According to PBE, Mn2SeTe [P3m1] (remark: not the ground state) has a ⟨vF⟩ of 1.483 10⁵ m/s and a maximum site-projected spin moment of 4.312 μB. At the PBEsol level, ordered Hf₀.₅Zr₀.₅N [No. 187] (under biaxial strain of -3% in the (0001) plane, other dimensions fixed) (remark: doubtful) shows a ⟨vF⟩ of 5.090 10⁵ m/s. According to PBE, rock salt TbN has a ⟨vF⟩ of 0.865 10⁵ m/s and a maximum site-projected spin moment of 5.878 μB. As measured, TbN (Fm-3m) has an ordered moment of 7 μB (powder, for Tb, neutron diffraction). According to r2SCAN, AuCu3-type ScIn3 [Pm-3m] (remark: doubtful) has a ⟨vF⟩ of 6.153 10⁵ m/s. At the LDA level, PbSn₂Nd [No. 123] (remark: doubtful) shows a ⟨vF⟩ of 0.810 10⁵ m/s. At the LDA level, Ag3Sb [Pm-3m] (remark: doubtful) shows a ⟨vF⟩ of 10.65 10⁵ m/s. At the PBEsol level, MnTe [No. 194] (+2% strain along the [11-20] axis, no transverse cell relaxation) (remark: not the ground state) shows a ⟨vF⟩ of 3.446 10⁵ m/s, a maximum site-projected spin moment of 3.562 μB, a strain energy of 1.709 meV per atom and a uniaxial stress (tension positive) of 1.515 GPa. In the lab, MnTe (P63/mmc) shows an ordered moment of 4.62 μB (for Mn, at 2 K, by neutron diffraction, on a single crystal). According to PBEsol, SnZn₂Hg [No. 216] (at 2 gigapascals) has a ⟨vF⟩ of 11.60 10⁵ m/s. According to PBE, ZrN [No. 225] (keeping the NbN lattice) (remark: doubtful) has a ⟨vF⟩ of 11.16 10⁵ m/s. According to PBEsol, CdSnSe₂ [No. 123] (+1.2% strain applied along the [001] axis) (remark: doubtful) has a ⟨vF⟩ of 6.671 10⁵ m/s. According to PBE, Pd₃Mg [No. 65] (remark: doubtful) has a ⟨vF⟩ of 3.891 10⁵ m/s. According to rSCAN, BiSi3 [Im-3m] (+2% biaxial strain in the (001) plane) (remark: doubtful) has a ⟨vF⟩ of 9.270 10⁵ m/s. According to WC, AlTa [No. 123] (keeping the VAl lattice) (remark: doubtful) has a ⟨vF⟩ of 5.773 10⁵ m/s. At the PBEsol level, AlGaNSb [No. 25] shows a ⟨vF⟩ of 7.487 10⁵ m/s. At the LAK level, CsCl-type PdMg (remark: doubtful) shows a ⟨vF⟩ of 6.414 10⁵ m/s. According to PBEsol, L12 AgAu₃ (remark: doubtful) has a ⟨vF⟩ of 10.08 10⁵ m/s.